First-principles data

Q: What does PBE+D3 give for hexagonal La2O3 (space group P-3m1)?
A: The volume per atom is 16 Å³/atom.
Measurements on La2O3 (Ia-3) find a volume of 18.62 Å³/atom (diffraction).

Task: estimate the PBE0 result for the N_O defect (next to 1 Si and 1 Ti) in trigonal TiSiO₄ (space group No. 150) (4.17% N) (remark: doubtful).
Answer: calculated largest spacing between adjacent energy levels near the Fermi level 2.638 eV

Q: What does LDA give for the Si_Ni⁰ defect in tetragonal titanium nickel silicide (TiNiSi₂) (space group No. 123) (32-atom cell, from the pure elements)?
A: The defect formation energy is 1.0 eV.

Q: What does PBE0@PBE give for the (110) facet of chalcopyrite ZnGeP₂ (space group No. 122) (5.8 Å film)?
A: The conduction band minimum below the vacuum level is 4.8 eV.
As measured, ZnGeP2 (I-42d) has an electron affinity of 3.58 eV.